DFT results

[GGA-PBEsol] HfZrCN in P4/mmm: C13 = 107.1 GPa, C33 = 576.0 GPa, C44 = 173.3 GPa, ν_VRH = 0.203, polycrystalline longitudinal sound velocity = 7.166 km s⁻¹, polycrystalline transverse sound velocity = 4.373 km s⁻¹
[GGA-PBE] hcp gold in P63/mmc: C13 = 113.7 GPa, C33 = 191.3 GPa, C44 = 20.16 GPa, ν_VRH = 0.416, polycrystalline longitudinal sound velocity = 3.129 km s⁻¹, polycrystalline transverse sound velocity = 1.188 km s⁻¹; vs lab value: Au (Fm-3m): Poisson's ratio 0.44 (annealed), transverse speed of sound 1220 m/s, or 1.22 km/s; Au (phase not stated): longitudinal speed of sound 3.24 km/s (hard drawn, isotropic)
[GGA-PBEsol] ordered In0.5Sc0.5N in R3m: C13 = 90.25 GPa, C33 = 228.1 GPa, C44 = 35.13 GPa, ν_VRH = 0.354, polycrystalline longitudinal sound velocity = 6.209 km s⁻¹, polycrystalline transverse sound velocity = 2.953 km s⁻¹
[GGA-PBEsol] GaAlInN3 in P3m1: C13 = 91.63 GPa, C33 = 485.8 GPa, C44 = 119.7 GPa, ν_VRH = 0.248, polycrystalline longitudinal sound velocity = 7.546 km s⁻¹, polycrystalline transverse sound velocity = 4.366 km s⁻¹
[DFT-LDA] cinnabar mercury(II) telluride: C13 = 28.53 GPa, C33 = 64.45 GPa, C44 = 22.37 GPa, ν_VRH = 0.282, polycrystalline longitudinal sound velocity = 2.520 km s⁻¹, polycrystalline transverse sound velocity = 1.389 km s⁻¹; vs lab value: HgTe (F-43m): Poisson's ratio 0.344 (isotropic average of measured elastic constants), longitudinal speed of sound 2.76 km/s (298 K)
[GGA-PBEsol] HfTiCN in P4/mmm: C13 = 107.2 GPa, C33 = 569.1 GPa, C44 = 173.6 GPa, isotropically averaged Drude plasma energy = 5.953 eV, ħω_p,ab = 5.883 eV, ħω_p,c = 6.091 eV
[PBEsol+U] ordered Mg0.5Zn0.5Se in P3m1: C13 = 36.59 GPa, C33 = 95.13 GPa, C44 = 15.43 GPa, ν_VRH = 0.344, polycrystalline longitudinal sound velocity = 4.346 km s⁻¹, polycrystalline transverse sound velocity = 2.121 km s⁻¹
[PBE+D3(BJ)] ordered AlSe0.5S0.5 in R3m: C13 = 10.12 GPa, C33 = 36.15 GPa, C44 = 8.85 GPa
[DFT-LDA] bismuth tetrathiophosphate (BiPS4) in I-4: C13 = 30.12 GPa, C33 = 33.84 GPa, C44 = 12.27 GPa, ν_VRH = 0.387, polycrystalline longitudinal sound velocity = 3.305 km s⁻¹, polycrystalline transverse sound velocity = 1.417 km s⁻¹
[rev-vdW-DF2] GeSe2 in P-3m1: C13 = 20.95 GPa, C33 = 26.46 GPa, C44 = 9.23 GPa, ν_VRH = 0.297
[r²SCAN] HgZn2Te3 in P63mc: C13 = 26.66 GPa, C33 = 92.76 GPa, C44 = 16.55 GPa, ν_VRH = 0.310, polycrystalline longitudinal sound velocity = 3.344 km s⁻¹, polycrystalline transverse sound velocity = 1.754 km s⁻¹
[r²SCAN] ordered In0.2Ga0.8As in I-4: C13 = 49.34 GPa, C33 = 109.2 GPa, C44 = 54.86 GPa, ν_VRH = 0.243, empirical Vickers hardness estimate = 6.512 GPa, polycrystalline longitudinal sound velocity = 4.868 km s⁻¹